Computed values

TiHgCu2SeTe3 (Cm) | DFT (PBEsol) | atomic volume: 26.6 Å3/atom
SnCr7 (Pm-3) | MACE-MPA-0 (machine-learned potential) | atomic volume: 12.6 Å3/atom
orthorhombic perovskite VCaO3 | r2SCAN meta-GGA | lattice parameter a: 5.328 angstrom | b-axis lattice constant: 7.496 angstrom | length of lattice vector c: 5.292 angstrom | calculated density: 4.369 g/cm^3 | ⟨dNN⟩: 1.999 angstrom [measured: b = 7.543 Å (orthorhombic GdFeO3-type perovskite, four-axes X-ray diffraction, on the paper's own axes), density = 4.291 g/cm³ (perovskite type, X-ray cell volume)]
Ta2HfC (Cmmm), Cmmm order with 44% unlike pairs | SevenNet-l3i5 (machine-learned potential) | atomic volume: 16.3 Å3/atom
Ga4Ag2YCa (Amm2), -4.5% uniaxial strain along [100], other dimensions held | OFR2 | D(E) averaged from about 0.2 eV below to about 0.2 eV above EF: 0.285 states/eV per atom
Co3GeTe4 (I-42m) | PET-OMat-S (machine-learned potential) | elastic stiffness coefficient c44: 16.61 GPa | Voigt-Reuss-Hill Poisson ratio ν_VRH: 0.321 | polycrystalline longitudinal elastic wave velocity vl: 2.832 km s⁻¹ | polycrystalline transverse sound velocity: 1.453 km s⁻¹ | elastic-constant Debye temperature TD: 165.1 K
Mn2FeSn3 (Cmmm) | r2SCAN meta-GGA (remark: doubtful) | compression modulus: 53 GPa
NiCrF6 (R-3), -1% biaxial strain in the (0001) plane | GAM | atomic volume: 12.0 Å3/atom
La2Cs2TeSe3 (P3m1) | DFT (PBEsol) | average electron effective mass: 0.56 m0
Ni7Ta (Fm-3m) | MACE-MPA-0 (machine-learned potential) | atomic volume: 11.7 Å3/atom
C2H8N6NiS2 (P21/c), at 2 GPa | DFT-LDA (remark: doubtful) | directionally averaged hole effective mass (harmonic mean): 5.129 m0
Au2VTa5 (P-4m2) | MS-B86bl | net spin moment: 0.26 Bohr magnetons per atom
Ce2O2S (P-3m1) | DFT (PBEsol) (remark: doubtful: the smearing may have much effect on the result) | net spin moment: 0.39 Bohr magnetons per atom
wolframite-type nickel molybdate | HSE06 hybrid DFT | atomic volume: 10.6 Å3/atom
gamma-titanium aluminide (P4/mmm) | PBEsol+DMFT | max. long-lived d moment (PM state): 0.308 μB | max. instantaneous d moment: 1.660 μB | ratio of the quasiparticle effective mass to the band mass: 1.301
Cu2CoS3 (Pmmn) | PBEsol+DMFT | max. long-lived d moment (PM state): 0.246 μB | max. instantaneous d moment: 1.526 μB | ratio of the quasiparticle effective mass to the band mass: 1.253
Al5NiAgBa (C2/m), -0.75% uniaxial strain along [010] | DFT (PBEsol) | atomic volume: 19.0 Å3/atom
MnMgBr6 (P312) | AM05 (remark: doubtful: the gap is so narrow that the bands may be inverted) | directionally averaged hole effective mass (harmonic mean): 0.575 m0
Au3Cr (Pm-3m) | TM | D(E) averaged from about 0.2 eV below to about 0.2 eV above EF: 0.462 states/eV per atom | average Fermi velocity: 5.054 10⁵ m/s | DOS spin polarization near EF: 3.24 % | max. atomic spin moment ms: 3.789 μB
NaAg2AlCl6 (R3) | DFT-LDA | average electron effective mass: 0.31 m0
ZnTi2N (R-3m) | WC | D(E) averaged from about 0.2 eV below to about 0.2 eV above EF: 0.697 states/eV per atom | average Fermi velocity: 2.809 10⁵ m/s
Zr3Se2Te4 (P-3m1), -2.25% biaxial strain in the (0001) plane | r2SCAN+rVV10 | atomic volume: 28.1 Å3/atom
ScLiK2Br6 (I4/m) | HSE06 hybrid DFT | median optical transition energy E_med: 9.674 eV
Sn4InAu2 (R-3m) | HSE06 hybrid DFT (remark: without LO-TO splitting) | highest phonon wavenumber at q = 0 (without LO–TO splitting): 140 cm-1